Simulation summary

Task: estimate the GW (G0W0 from PBEsol) result for antifluorite Li$_{2}$Se in Fm-3m, No. 225.
Answer: calculated VBM–CBM gap 4.3 eV

Q: What does DFT-HSE06 give for Ba1 Mg4 Sb4 Sr1 in C2/m, No. 12?
A: The calculated VBM–CBM gap is 1.5 eV.

Task: estimate the PBE+rVV10L result for antiperovskite Ni$_{3}$InN (fixed Ni$_{3}$CdN cell).
Answer: calculated VBM–CBM gap 0.0 eV

Task: estimate the LDA (VWN) result for trigonal Ti$_{2}$C in R-3m, No. 166.
Answer: calculated VBM–CBM gap 0.0 eV

Q: What does GW (G0W0 from PBE) give for F1 Li1 in Fm-3m, No. 225?
A: The calculated VBM–CBM gap is 13.5 eV.
In experiments on it, the band gap is 13.6 eV (NaCl structure).

Q: What does r2SCAN+SOC give for Cu1 In2 Ir1 in P4/mmm, No. 123?
A: The calculated VBM–CBM gap is 0.0 eV.

Task: estimate the revPBE result for Al3PSb2 in I-4m2 (+3.38% shear strain between [001] and [100]).
Answer: calculated VBM–CBM gap 0.8 eV

Q: What does DFT-PBEsol give for Al1 As4 Ga3 in R3m, No. 160?
A: The calculated VBM–CBM gap is 0.6 eV.
When Ga0.75Al0.25As (alloy, F-43m) is measured, the band gap is 1.81 eV (film, 300 K, direct, reflectivity).

Q: What does MS2 give for Al3 As1 P2 in I-4m2, No. 119?
A: The calculated VBM–CBM gap is 1.9 eV.

Task: estimate the PBE0@PBE result for Al1 B2 N3 in I-4m2, No. 119 (-1.6% (001) biaxial strain).
Answer: calculated VBM–CBM gap 5.1 eV

Task: estimate the PBE0@PBE result for ZrGeO4 in I41/a.
Answer: calculated VBM–CBM gap 6.7 eV

Task: estimate the DFT-r2SCAN result for Ti$_{2}$CSn MAX phase (+1% uniaxial deformation along [0001]).
Answer: calculated VBM–CBM gap 0.0 eV

Task: estimate the BLYP result for Cd1 S1 in P6$_{3}$mc, No. 186.
Answer: calculated VBM–CBM gap 1.1 eV
In experiments on Cd1 S1 (phase not stated), the band gap is 2.42 eV (direct, bulk).

Task: estimate the GW (G0W0 from PBE) result for rock-salt RbH in Fm-3m.
Answer: calculated VBM–CBM gap 5.1 eV
Experimentally, it has an optical gap of 4.91 eV (at an unstated temperature, by optical transmission).

Task: estimate the GW (G0W0 from PBE) result for Al1 As2 B1 in P-4m2, No. 115 (-1% (001) biaxial strain).
Answer: calculated VBM–CBM gap 1.0 eV

Task: estimate the DFT-HSE06 result for w-BN.
Answer: calculated VBM–CBM gap 6.5 eV
Experiment gives BN (hexagonal, P63/mmc) a band gap of 5.9 eV.

Q: What does DFT-PBEsol give for zinc-blende ZnSe?
A: The calculated VBM–CBM gap is 1.2 eV.
In experiments on it, the band gap is 2.7 eV (zincblende, 298 K).

Q: What does PBE+U give for PtCoO$_{2}$ delafossite (+4.5% (0001) biaxial strain, out-of-plane dimension fixed)?
A: The calculated VBM–CBM gap is 0.0 eV.
In the lab, unstrained PtCoO2 (delafossite 3R, R-3m) shows a band gap of 0 eV (metallic, no gap).

Q: What does GW (G0W0 from PBE) give for wurtzite BP in P63mc?
A: The calculated VBM–CBM gap is 1.6 eV.
Measurements on BP (zincblende, F-43m) find a band gap of 2.1 eV (300 K).

Q: What does DFT-PBEsol give for GeSnC2 in P-4m2?
A: The calculated VBM–CBM gap is 1.2 eV.

Q: What does DFT-HSE06 give for NbFeSb half-Heusler (under 6 GPa)?
A: The calculated VBM–CBM gap is 1.2 eV.
Experiment gives NbFeSb (F-43m) at ambient pressure a band gap of 0.51 eV (at an unstated temperature, from high-temperature transport measurements).

Q: What does GW (G0W0 from LDA) give for brucite (MgH$_{2}$O$_{2}$)?
A: The calculated VBM–CBM gap is 7.6 eV.

Q: What does DFT-PBE give for Cd1 Cl2 in Pnnm, No. 58?
A: The calculated VBM–CBM gap is 2.6 eV.
When Cd1 Cl2 (phase not stated) is measured, the band gap is 6.7 eV (35 K, approximate, onset of interband transition above exciton peak, reflectance).

Q: What does GW (G0W0 from PBE) give for wurtzite AlN in P6$_{3}$mc, No. 186 (+1% (0001) biaxial strain, out-of-plane dimension fixed)?
A: The calculated VBM–CBM gap is 5.5 eV.
In the lab, unstrained AlN (wurtzite, P63mc) shows a band gap of 6.2 eV (300 K, direct).

Q: What does DFT-PBEsol give for Cu1 P1 Sr1 in P6$_{3}$/mmc, No. 194?
A: The calculated VBM–CBM gap is 0.0 eV.

Q: What does DFT (LDA) give for diamond (C)?
A: The calculated VBM–CBM gap is 4.2 eV.
In the lab, it shows a band gap of 5.5 eV (diamond, 298 K).

Task: estimate the PBE0@PBE result for I1 K1 in Fm-3m, No. 225.
Answer: calculated VBM–CBM gap 5.7 eV
In the lab, it shows a band gap of 6.07 eV (NaCl structure).

Task: estimate the HSE06@PBE result for Bi2 O6 Sr1 in P-31m, No. 162 (fixed SrSb$_{2}$O$_{6}$ cell).
Answer: calculated VBM–CBM gap 3.5 eV
Experimentally, unstrained Bi2 O6 Sr1 (P-31m) has an optical gap of 1.93 eV (diffuse reflectance).

Q: What does PBE0@PBE give for diamond cubic Si in Fd-3m, No. 227 (under 2 GPa)?
A: The calculated VBM–CBM gap is 1.7 eV.
As measured, Si (diamond cubic, Fd-3m) at ambient pressure has a band gap of 1.1 eV.

Task: estimate the DFT-r2SCAN result for O3-NaCoO$_{2}$ in R-3m, No. 166.
Answer: calculated VBM–CBM gap 1.7 eV

Task: estimate the DFT-PBEsol result for antifluorite Na$_{2}$Te (-2.4% (001) biaxial strain, out-of-plane dimension fixed).
Answer: calculated VBM–CBM gap 2.1 eV

Q: What does DFT-r2SCAN give for Ge1 Si1 Sn2 in P-4m2, No. 115 (ε = +3% along [001], all other strain components zero)?
A: The calculated VBM–CBM gap is 0.0 eV.